Q: What does HSE03 give for TlBiSe$_{2}$ in R$\bar{3}$m?
A: The calculated E$_{g}$^dir is 0.527 eV.

Q: What does PBEsol0 give for a (11$\bar{2}$0)-oriented ordered Si$_{0.5}$Ge$_{0.5}$ surface in P$\bar{6}$m2 (H-capped slab of thickness 7.8 Å)?
A: The calculated E$_{g}$^dir is 3.428 eV.

Q: What does vdW-DF-C09 give for a (001)-oriented Mg$_{2}$ZnO$_{3}$ surface in C2/m (17.0 Å thin film)?
A: The calculated E$_{g}$^dir is 2.587 eV.

Q: What does HSE06@PBE give for ZnP2O6 in C2/c?
A: The calculated E$_{g}$^dir is 6.570 eV.

Task: estimate the HSE06@PBE result for the (100) surface of LiC in Immm (10.9 Å film).
Answer: calculated E$_{g}$^dir 4.700 eV

Q: What does HSE06@PBE give for a 2D sheet of ordered Bi$_{2}$S$_{0.5}$Se$_{2.5}$ in Pm (1 layer thick)?
A: The calculated E$_{g}$^dir is 1.819 eV.

Task: estimate the HSEsol result for a (111)-oriented cubic SrF$_{2}$ surface in Fm$\bar{3}$m (6.7 Å thin film).
Answer: calculated E$_{g}$^dir 8.308 eV

Q: What does PBE0@PBE give for a (010)-oriented ordered Sn$_{0.5}$Ge$_{0.5}$O$_{2}$ surface in Cmmm (9.8 Å thin film)?
A: The calculated E$_{g}$^dir is 3.227 eV.

Task: estimate the HSE06@PBE result for ordered In$_{0.25}$Ga$_{0.25}$Al$_{0.5}$P in P3m1.
Answer: calculated E$_{g}$^dir 1.925 eV

Task: estimate the GGA-PBEsol result for a (11$\bar{2}$0)-oriented ordered AlP$_{0.5}$As$_{0.5}$ surface in R3m (9.9 Å thin film).
Answer: calculated E$_{g}$^dir 1.190 eV

Task: estimate the PBE0 result for InGa$_{2}$PAs$_{2}$ in P3m1.
Answer: calculated E$_{g}$^dir 1.184 eV

Q: What does HSE06@PBE give for ordered Mg$_{0.5}$Zn$_{0.5}$O in R3m?
A: The calculated E$_{g}$^dir is 3.351 eV.
As measured, Mg0.5Zn0.5O (alloy, P63mc) has a band gap of 4.5 eV (film).